Calculated properties

1. orthorhombic Pb2S2SeZn [Cmc2_1, no. 36]: r2SCAN meta-GGA density 5.961 g/cm³, mean distance to the nearest neighbour 2.472 Å, lattice constant a 12.03 Å, lattice constant b 9.226 Å, lattice constant c 6.255 Å, mean distance from the Pb site to its 4 nearest neighbours 2.925 Å
2. rhombohedral S2SeY4 [R-3m, no. 166]: r²SCAN+rVV10 density 4.938 g/cm³, mean distance to the nearest neighbour 2.746 Å, lattice constant a 3.893 Å, lattice constant c 38.33 Å, mean distance from the Y site to its first shell of neighbours 2.786 Å
3. V5WRu4 [P4/mmm]: r2SCAN meta-GGA density 10.33 g/cm³, mean distance to the nearest neighbour 2.590 Å, lattice constant a 3.004 Å, lattice constant c 15.02 Å, mean distance from the W site to its 8 nearest neighbours 2.608 Å
4. rhombohedral ordered Cd0.25Hg0.75S [R3m, no. 160]: r2SCAN meta-GGA density 6.729 g/cm³, mean distance to the nearest neighbour 2.563 Å, lattice constant a 4.192 Å, lattice constant c 40.99 Å, mean distance from the S site to its 4 nearest neighbours 2.565 Å
5. tetragonal Ba2CdF6 (barium cadmium fluoride) [I4/mmm, no. 139]: HSE06 hybrid DFT density 5.405 g/cm³, mean distance to the nearest neighbour 2.373 Å, lattice constant a 4.411 Å, mean distance from the Cd site to its 6 nearest neighbours 2.195 Å
6. triclinic Rb2BaZn2S4 (rubidium barium zinc sulfide) [P-1, no. 2], P-1 ordering, 25% unlike pairs: r2SCAN meta-GGA density 3.551 g/cm³, mean distance to the nearest neighbour 2.621 Å, lattice constant a 8.075 Å, lattice constant b 8.810 Å, lattice constant c 8.826 Å
7. HfZr2VSe8 [P2/m]: rev-vdW-DF2 density 6.096 g/cm³, mean distance to the nearest neighbour 2.623 Å, lattice constant a 6.359 Å, lattice constant b 3.673 Å, lattice constant c 12.17 Å, β of the conventional cell 90.06 °
8. BaCu2O2 [I41/amd]: r2SCAN meta-GGA density 5.971 g/cm³, mean distance to the nearest neighbour 1.992 Å, lattice constant a 5.725 Å, lattice constant c 10.06 Å, mean distance from the Ba site to its 6 nearest neighbours 2.785 Å; vs experiment: a = 5.722, c = 10.064 Å (diffraction)
9. tetragonal Cs4N8Sb3Ta [P-4, no. 81]: r2SCAN meta-GGA density 5.940 g/cm³, mean distance to the nearest neighbour 2.261 Å, lattice constant a 6.240 Å, lattice constant c 8.543 Å, mean distance from the Sb site to its 4 nearest neighbours 1.984 Å
10. orthorhombic AlAs2In2N [Imm2, no. 44]: DFT (PBEsol) density 5.529 g/cm³, mean distance to the nearest neighbour 2.323 Å, lattice constant a 3.808 Å, lattice constant b 4.062 Å, lattice constant c 16.33 Å, mean distance from the N site to its 4 nearest neighbours 2.160 Å
11. rhombohedral PbS4Te2Zn5 [R3, no. 146]: HSE06 hybrid DFT density 5.087 g/cm³, mean distance to the nearest neighbour 2.441 Å, lattice constant a 7.203 Å, lattice constant c 20.00 Å, mean distance from the Pb site to its 4 nearest neighbours 2.870 Å
12. trigonal AGSe [P3m1, no. 156]: r2SCAN meta-GGA density 6.360 g/cm³, mean distance to the nearest neighbour 2.578 Å, lattice constant a 3.768 Å, lattice constant c 7.127 Å, mean distance from the Se site to its first shell of neighbours 2.649 Å; vs experiment: AgGaSe2 (chalcopyrite, I-42d): density 5.84 g/cm³ (X-ray)
13. Al2Cu [I4/mmm]: r2SCAN meta-GGA density 4.589 g/cm³, mean distance to the nearest neighbour 2.605 Å, lattice constant a 2.764 Å, lattice constant c 11.13 Å, shortest distance from Cu to another atom 2.605 Å; vs experiment: a = 4.04, c = 5.8 Å (θ', tetragonal, precipitate in Al-Li alloys); Al2Cu (θ, tetragonal, I4/mcm): density 4.34 g/cm³
14. orthorhombic ordered Ir2Si0.5Ge0.5 [Pmn2_1, no. 31]: r2SCAN meta-GGA density 17.28 g/cm³, mean distance to the nearest neighbour 2.458 Å, lattice constant a 4.030 Å, lattice constant b 5.356 Å, lattice constant c 7.741 Å, mean distance from the Ir site to its 13 nearest neighbours 2.767 Å
15. Ti4N [Cmce]: r2SCAN meta-GGA density 4.640 g/cm³, mean distance to the nearest neighbour 2.057 Å, lattice constant a 5.862 Å, lattice constant b 10.41 Å, lattice constant c 4.818 Å, mean distance from the Ti site to its first shell of neighbours 2.055 Å
16. orthorhombic Li2Al intermetallic [Cmcm, no. 63]: DFT (PBEsol) density 1.381 g/cm³, mean distance to the nearest neighbour 2.704 Å, lattice constant a 2.704 Å, lattice constant b 15.51 Å, lattice constant c 4.685 Å, mean distance from the Li site to its 12 nearest neighbours 2.859 Å
17. hexagonal Zr4NiGaN2 (zirconium nickel gallium nitride) [P-6m2, no. 187]: r2SCAN meta-GGA density 6.995 g/cm³, mean distance to the nearest neighbour 2.409 Å, lattice constant a 3.262 Å, lattice constant c 13.43 Å, mean distance from the Zr site to its 3 nearest neighbours 2.285 Å
18. CoNiC2 [Pm]: DFT (PBEsol) density 7.596 g/cm³, mean distance to the nearest neighbour 1.708 Å, lattice constant a 3.606 Å, lattice constant b 2.521 Å, lattice constant c 3.733 Å, β of the conventional cell 114.2 °
19. monoclinic ordered WGe0.5Sn1.5 [Cm, no. 8]: r2SCAN meta-GGA density 11.95 g/cm³, mean distance to the nearest neighbour 2.787 Å, lattice constant a 9.585 Å, lattice constant b 3.514 Å, lattice constant c 7.063 Å, β of the conventional cell 111.5 °
20. cubic K2AgLaCl6 (potassium silver lanthanum chloride) [Fm-3m, no. 225]: DFT (PBEsol) density 2.881 g/cm³, mean distance to the nearest neighbour 2.884 Å, lattice constant a 10.74 Å, mean distance from the K site to its 12 nearest neighbours 3.798 Å
21. TeO2 [P42/mbc]: r²SCAN+D3(BJ) density 5.513 g/cm³, mean distance to the nearest neighbour 1.875 Å, lattice constant a 8.492 Å, lattice constant c 5.332 Å, mean distance from the Te site to its 3 nearest neighbours 1.906 Å; vs experiment: TeO2 (α (paratellurite), P41212): density 6 g/cm³ (single crystal)
22. orthorhombic BrClFGeH3 [Pnma, no. 62]: r²SCAN+D3(BJ) density 2.538 g/cm³, mean distance to the nearest neighbour 1.744 Å, lattice constant a 10.35 Å, lattice constant b 6.809 Å, lattice constant c 7.801 Å, mean distance from the Ge site to its 3 nearest neighbours 1.513 Å
23. orthorhombic CoPdPt intermetallic [Imm2, no. 44]: DFT (PBEsol) density 14.74 g/cm³, mean distance to the nearest neighbour 2.625 Å, lattice constant a 2.686 Å, lattice constant b 3.721 Å, lattice constant c 8.125 Å, mean distance from the Pt site to its 12 nearest neighbours 2.677 Å
24. rhombohedral Zr2Se3 (zirconium selenide) [R-3, no. 148]: r2SCAN meta-GGA density 5.869 g/cm³, mean distance to the nearest neighbour 2.716 Å, lattice constant a 6.541 Å, mean distance from the Zr site to its 6 nearest neighbours 2.727 Å